Computed values

[PBEsol] K4Ca4Bi3As in I4mm: energy of formation = -0.74 eV per atom
[SCAN] Ga4NP2As in R3m, at 6 GPa: density of states within about 0.2 eV of the Fermi level = 0.045 states/eV per atom
[r2SCAN+rVV10] NbMo3Se2Te6 in P3m1 (remark: without LO-TO splitting): top optical phonon = 310 cm⁻¹
[rigid-ion Morse (force field)] Ca2Sc2O5 in C2/m: bulk modulus = 153 GPa
[optB88-vdW] YAu2Ge2 in I4/mmm: lowest optical phonon at the zone centre (negative if imaginary) = -37.37 cm⁻¹
[r2SCAN] RbInO2 in R-3m, -1.5% uniaxial strain along [0001]: volume = 15.4 Å³ per atom
[PBEsol] MoPt6Zn in P4/mmm: lowest optical phonon at the zone centre (negative if imaginary) = 92.01 cm⁻¹
[PBEsol] Y3LuZn2In2 in I4mm: volume = 23.2 Å³ per atom
[HSE06] CdGeBr6 in R-3: volume = 28.7 Å³ per atom
[PBEsol] L12 scandium trialuminide in Pm-3m: bulk modulus = 92 GPa [observed: bulk modulus 91.5 GPa (L12 ordered cubic, 298 K)]
[HSE06] Ti3Zn in I4/mmm: computed band gap = 0.00 eV
[r2SCAN] Cu3BiTe4 in I4/mmm: volume = 24.4 Å³ per atom
[PET-OMat-S (machine-learned potential)] Ga5PAs3Sb in R3m: lowest optical phonon at the zone centre (negative if imaginary) = 38.87 cm⁻¹, mean lattice thermal conductivity at 300 K = 14.58 W/(m K), lattice thermal conductivity across the c axis at 300 K = 17.04 W/(m K), lattice thermal conductivity along the c axis at 300 K = 9.667 W/(m K), mean lattice thermal conductivity at 300 K with a single isotope of each element = 14.81 W/(m K)
[r2SCAN] MgAgZn in Imma: energy of formation = -0.17 eV per atom
[r2SCAN] Ba4Ge3O10 in I4/mmm: volume = 13.2 Å³ per atom
[PBEsol] YScGe2O7 in C2, -2.4% (001) biaxial strain: energy relative to the unstrained cell = 9.103 meV/atom, mean in-plane stress, positive in tension = -4.733 GPa